First-principles data

Task: estimate the r²SCAN result for a sheet of gallium tantalum telluride (GaTaTe<sub>4</sub>) (space group P2/m) (1 monolayer).
Answer: work function 4.87 eV

Q: What does HSEsol give for W<sub>2</sub>S<sub>3</sub>Se (space group P2<sub>1</sub>/m)?
A: The computed band gap is 1.31 eV.

Q: What does PBE give for the (010) surface of InGaAlP3 (space group Cm) (6.0 Å film)?
A: The mean distance to the nearest neighbour is 2.391 Å, the distance between the film's outermost nuclei is 4.546 Å and the shortest distance between two atoms is 2.334 Å.

Task: estimate the PBE result for Si substituting for N (next to 3 Al and 3 Y) in YInAlN3 (space group P3m1) (1 in 12).
Answer: substitution energy 4.51 eV

Q: What does WC give for the (11-20) surface plane of Al1 As3 B1 In1 (space group P3m1) (7.9 Å slab)?
A: The electron affinity is 4.15 eV.

Q: What does PBEsol give for a Ti dopant on a Nb site in barium magnesium niobium oxide (space group P-3m1) (25% Ti doping) (remark: doubtful: the cells may be in different spin or electronic states, so their differences needn't come from the stated change)?
A: The net spin moment of the cell is 0.500 μB and the largest spin moment on one atom is 0.075 μB.

Q: What does optB86b-vdW give for a (010)-oriented surface of W-Mo compound WMo (space group Cmmm) (8.9-Å-thick slab)?
A: The density of states within about 0.2 eV of the Fermi level is 0.802 states/eV per atom.

Q: What does PBEsol give for a (110)-oriented surface of cadmium tin oxide (Cd<sub>2</sub>Sn<sub>3</sub>O<sub>8</sub>) (space group C2/m) (10.9-Å-thick slab)?
A: The ionization potential is 6.74 eV.

Q: What does SCAN give for a (11-20)-oriented surface of gallium tantalum carbide (GaTaC<sub>2</sub>) (space group R3m) (8.6-Å-thick slab) (remark: doubtful: it includes the strain energy of another functional's geometry)?
A: The surface energy is 2.12 J/m².

Task: estimate the PBEsol result for a Si dopant on a Ge site in BeGeAs<sub>2</sub> (space group R3m) (substitution level 1/7).
Answer: density of states within about 0.4 eV of the Fermi level 0.080 states/eV per atom

Task: estimate the PBEsol result for the (010) surface of NbW (space group Cmmm) (15.9 Å film).
Answer: computed band gap 0.00 eV

Task: estimate the PBE result for the neutral C self-interstitial in HfZr<sub>4</sub>CN<sub>4</sub> (space group Cm) (30-atom simulation cell).
Answer: largest shift of a host atom 1.358 Å

Q: What does PBE give for cadmium mercury selenide (CdHgSe<sub>2</sub>) (space group P3m1)?
A: The lattice constant a is 4.412 Å and the lattice constant c is 7.208 Å.

Task: estimate the HSE06@PBE result for the (001) surface of α-cristobalite GeO2 (space group P41212) (5.5 Å film).
Answer: electron affinity 5.66 eV

Q: What does LDA give for the (0001) surface of Mn3Sn (space group P63/mmc) (8.6 Å film)?
A: The net magnetic moment is 1.67 μB per atom.

Q: What does SevenNet-l3i5+D3(BJ) (machine-learned potential) give for TaPO<sub>5</sub> (space group P4/nmm)?
A: The formation energy is -2.59 eV per atom.

Task: estimate the r²SCAN result for the (100) surface of MgAlB4 (space group Immm) (9.1 Å film).
Answer: work function 4.68 eV

Task: estimate the PBE+D3(BJ) result for P substituting for Te (next to 3 Bi and 3 S) in BiSbSTe2 (space group R3m) (under +1% of biaxial strain in the (0001) plane, 1 in 14) (remark: doubtful: the k-mesh, or the interpolation on it, may be too coarse).
Answer: lattice constant c 28.56 Å, mean distance from the doped site to its 6 nearest neighbours 3.084 Å and change in volume per atom -1.067 %

Q: What does HSE06@PBE give for the (11-20) Zn<sub>2</sub>SeTe surface (space group R3m) (8.4-Å-thick slab)?
A: The computed smallest direct gap is 2.469 eV.
Experiment gives bulk ZnSe0.5Te0.5 (alloy, F-43m) a band gap of 2.3 eV.

Q: What does MACE-MPA-0 (machine-learned potential) give for a neutral missing Si atom in Zn<sub>2</sub>GeSiN<sub>4</sub> (space group Pc) (relative to the pure elements, supercell of 32 atoms)?
A: The formation energy is 10.54 eV.

Task: estimate the r²SCAN result for hcp elemental magnesium.
Answer: volume 22.6 Å³ per atom
In experiments on it, the volume is 23.79 Å³/atom (diffraction).

Task: estimate the PBE result for Br substituting for Te in Te (space group P3121) (1 in 27) (remark: doubtful: the k-mesh, or the interpolation on it, may be too coarse).
Answer: lattice constant a 4.625 Å, lattice constant c 5.820 Å, mean distance from the doped site to its 2 nearest neighbours 3.061 Å and change in volume per atom -0.234 %

Task: estimate the WC result for a (11-20)-oriented surface of indium gallium phosphide (InGaP<sub>2</sub>) (space group P3m1) (10.0-Å-thick slab).
Answer: ionization potential 5.31 eV

Task: estimate the LDA result for D019 MoCo<sub>3</sub>.
Answer: density of states within about 0.2 eV of the Fermi level 1.034 states/eV per atom, spin polarisation near the Fermi level 0.05 % and largest spin moment on one atom 0.162 μB

Q: What does BLYP give for the (110) Pb<sub>6</sub>S<sub>5</sub>Se surface (space group P2/m) (7.4-Å-thick slab)?
A: The electron affinity is 3.73 eV.

Task: estimate the PBEsol result for the (11-20) surface of Ga3Al2NP4 (space group R3m) (5.6 Å film).
Answer: surface energy 0.85 J/m²

Task: estimate the r²SCAN result for a neutral missing Br atom in a sheet of TiPBr (36-atom simulation cell) (remark: doubtful).
Answer: work function 4.28 eV

Q: What does r2SCAN+rVV10 give for a (11-20)-oriented surface of platinum cobalt oxide (PtCoO<sub>2</sub>) (space group R-3m) (4.3-Å-thick slab) (remark: doubtful: it includes the strain energy of another functional's geometry)?
A: The surface energy is 2.34 J/m².

Task: estimate the r²SCAN result for ζ-Fe2N-type tungsten hemicarbide.
Answer: density of states within about 0.4 eV of the Fermi level 0.455 states/eV per atom

Q: What does PBE give for the (110) surface of H4FeO2Cl2 (space group C2/m) (11.5 Å film)?
A: The work function is 4.19 eV.

Task: estimate the PBEsol result for a Ga dopant on a Si site in TaSiAs (space group P4/nmm) (substitution level 1/8).
Answer: substitution energy 0.45 eV

Q: What does PBEsol give for the (100) Si<sub>2</sub>CGe surface (space group Pmn2<sub>1</sub>) (4.9-Å-thick slab)?
A: The work function is 5.02 eV.